When orthorhombic KNa2PO4 in Pmn21, #31 is calculated with HSE06, the calculated smallest valence-to-conduction band separation at the same k-point is 6.07 eV.
We ran r2SCANh on rhombohedral Li2TiMoO6 in R3, #146 and found that its calculated smallest valence-to-conduction band separation at the same k-point is 4.45 eV, its bandgap calculated with spin–orbit coupling (SOC) is 4.40 eV, its density is 4.06 g cm⁻³ and its decomposition energy ΔEd (compound minus competing phases) is 56 meV atom⁻¹.
When hexagonal Tl3VO4 (thallium(I) orthovanadate) in P63, #173 is calculated with HSE06, the calculated smallest valence-to-conduction band separation at the same k-point is 3.48 eV.
When cubic LiIn2MoF6 in Fm-3m, #225 is calculated with r2SCAN+U, the calculated smallest valence-to-conduction band separation at the same k-point is 3.13 eV.
When Zn3TeO6 in R-3 is calculated with HSE06, the calculated smallest valence-to-conduction band separation at the same k-point is 3.50 eV.
We ran HSE06+D3 on rhombohedral In2Al3BiSb4 in R3m, #160 and found that its calculated smallest valence-to-conduction band separation at the same k-point is 1.07 eV, its density is 5.45 g cm⁻³ and its decomposition energy ΔEd (compound minus competing phases) is 41 meV atom⁻¹.
When orthorhombic GdBiFe2O6 in Pmn21, #31 is calculated with HSEsol, the calculated smallest valence-to-conduction band separation at the same k-point is 3.18 eV, the bandgap calculated with spin–orbit coupling (SOC) is 2.97 eV, the density is 8.35 g cm⁻³ and the decomposition energy ΔEd (compound minus competing phases) is 24 meV atom⁻¹. Measurements on GdBiFe2O6 (alloy, Pnma) find a band gap of 1.8 eV (UV-vis absorption).
When monoclinic LaYMgSiO6 in P21, #4 is calculated with HSE06, the calculated smallest valence-to-conduction band separation at the same k-point is 6.78 eV, the density is 5.83 g cm⁻³ and the decomposition energy ΔEd (compound minus competing phases) is 92 meV atom⁻¹.
When monoclinic Si5As2 in C2/m, #12 is calculated with HSE06, the calculated smallest valence-to-conduction band separation at the same k-point is 1.51 eV.
We ran HSE06 on orthorhombic NaLiTe in Pnma, #62 and found that its calculated smallest valence-to-conduction band separation at the same k-point is 3.23 eV.
When cubic Au3TaTe4 in P-43m, #215 is calculated with HSE06, the calculated smallest valence-to-conduction band separation at the same k-point is 1.96 eV.
When hexagonal Mg2BN2Cl in P-6m2, #187 is calculated with HSE06, the calculated smallest valence-to-conduction band separation at the same k-point is 4.38 eV, the density is 2.53 g cm⁻³ and the decomposition energy ΔEd (compound minus competing phases) is 34 meV atom⁻¹. When Mg2BN2Cl (orthorhombic) is measured, the density is 2.385 g/cm³ (powder, X-ray density).
We ran HSE06 on Sr3PbTe4 in R-3m and found that its calculated smallest valence-to-conduction band separation at the same k-point is 2.32 eV.
When Zn4P2Te in Fd-3m is calculated with HSE06, the calculated smallest valence-to-conduction band separation at the same k-point is 1.22 eV.
We ran r2SCANh on orthorhombic ZnTiMoO6 in Pbcn, #60 and found that its calculated smallest valence-to-conduction band separation at the same k-point is 3.64 eV, its bandgap calculated with spin–orbit coupling (SOC) is 3.64 eV, its density is 5.31 g cm⁻³ and its decomposition energy ΔEd (compound minus competing phases) is 6 meV atom⁻¹.
We ran HSE06 on chalcopyrite silver aluminum disulfide and found that its calculated smallest valence-to-conduction band separation at the same k-point is 3.16 eV. In the lab, AgAlS2 (I-42d) shows a band gap of 3.13 eV (single crystal, room-temperature gap).
We ran HSE06 on orthorhombic BaHgGeTe4 in Ama2, #40 and found that its calculated smallest valence-to-conduction band separation at the same k-point is 1.14 eV and its bandgap calculated with spin–orbit coupling (SOC) is 0.90 eV.
When orthorhombic Y2GaSbO7 in Imma, #74 is calculated with HSE06, the calculated smallest valence-to-conduction band separation at the same k-point is 4.35 eV.
When cubic Ca2FeH6 (dicalcium iron hexahydride) in Fm-3m, #225 is calculated with r2SCAN, the calculated smallest valence-to-conduction band separation at the same k-point is 2.03 eV.
We ran HSE06 on hexagonal Na2TaNbO4 in P-6m2, #187 and found that its calculated smallest valence-to-conduction band separation at the same k-point is 2.22 eV.
We ran r2SCAN on orthorhombic Bi2SnS4 in Pnma, #62 and found that its calculated smallest valence-to-conduction band separation at the same k-point is 1.09 eV.
When orthorhombic CsZnScS3 in Cmcm, #63 is calculated with PBEsol, the calculated smallest valence-to-conduction band separation at the same k-point is 2.07 eV.
When monoclinic Ba2PbSc2S6 in C2/c, #15 is calculated with HSE06, the calculated smallest valence-to-conduction band separation at the same k-point is 2.78 eV.
When orthorhombic KCaH3 in Pnma, #62 is calculated with HSE06, the calculated smallest valence-to-conduction band separation at the same k-point is 4.52 eV, the density is 1.55 g cm⁻³ and the decomposition energy ΔEd (compound minus competing phases) is 32 meV atom⁻¹.